Formula & Space group & Case & Theory & Remark & Result & experiment \\
\hline
Na3NdBi2S6 & C2/m & - & DFT-HSE06 & 4f levels left out & calculated SOC-corrected band gap 2.22 eV; calculated direct gap E$_g$,dir with spin-orbit coupling included 2.38 eV & - \\
Li$_3$PmBi$_2$S$_6$ & C2/m, No. 12 & - & DFT-HSE06 & 4f levels left out & calculated SOC-corrected band gap 2.04 eV; calculated direct gap E$_g$,dir with spin-orbit coupling included 2.35 eV & - \\
TlBaNpS$_4$ & I4mm, No. 107 & - & r²SCAN+rVV10 & - & calculated SOC-corrected band gap 0.55 eV & - \\
PbDyAgCl$_6$ & P$\bar{3}$1c, No. 163 & - & DFT-HSE06 & 4f levels left out & calculated SOC-corrected band gap 3.63 eV; calculated direct gap E$_g$,dir with spin-orbit coupling included 3.65 eV & - \\
TiV$_6$Sn$_6$ & P6/mmm, No. 191 & - & DFT-r2SCAN & - & calculated SOC-corrected band gap 0.00 eV & - \\
AlIrO4 & Cmmm & - & DFT-r2SCAN & - & calculated SOC-corrected band gap 0.23 eV & - \\
Na$_2$AcIrO$_6$ & P2$_1$/c, No. 14 & - & DFT-r2SCAN & - & calculated SOC-corrected band gap 0.10 eV & - \\
Cs3Sm2BiTe6 & C2/m & - & DFT-HSE06 & 4f levels left out & calculated SOC-corrected band gap 1.94 eV; calculated direct gap E$_g$,dir with spin-orbit coupling included 2.02 eV & - \\
Cd$_{0.1}$Zn$_{0.9}$SnAs$_2$ & I$\bar{4}$2d, No. 122 & disordered solid solution & DFT-HSE06 & - & calculated SOC-corrected band gap 0.60 eV; calculated band gap bowing parameter 0.11 eV & - \\
RbPbTmBr$_6$ & P312, No. 149 & - & DFT-HSE06 & 4f levels left out & calculated SOC-corrected band gap 3.95 eV; calculated direct gap E$_g$,dir with spin-orbit coupling included 3.95 eV & - \\
B1 AgBr & - & - & GW (G₀W₀@r²SCAN) & - & calculated SOC-corrected band gap 2.52 eV & band gap = 2.5 eV (powder, UV-vis diffuse reflectance) \\
ordered Mg$_{0.125}$Zn$_{0.875}$O & P3m1, No. 156 & - & GW (G₀W₀@r²SCAN) & - & calculated SOC-corrected band gap 3.49 eV & - \\
SnS$_{0.25}$Te$_{0.75}$ & Pnma, No. 62 & disordered solid solution & DFT-HSE06 & - & calculated SOC-corrected band gap 0.69 eV; calculated E$_g$ (direct) 1.18 eV; calculated band gap bowing parameter -0.01 eV & - \\
Nd$_2$Ir$_2$O$_7$ & Fd$\bar{3}$m, No. 227 & - & DFT-r2SCAN & 4f levels left out & calculated SOC-corrected band gap 0.00 eV & band gap = 0.04 eV (pyrochlore, 5 K, optical conductivity) \\
CsPbTbCl6 & P312 & - & DFT-HSE06 & 4f levels left out & calculated SOC-corrected band gap 4.61 eV; calculated direct gap E$_g$,dir with spin-orbit coupling included 4.63 eV & - \\
Cs$_3$TbBi$_2$Te$_6$ & C2/m, No. 12 & - & DFT-HSE06 & 4f levels left out & calculated SOC-corrected band gap 1.52 eV; calculated direct gap E$_g$,dir with spin-orbit coupling included 1.65 eV & - \\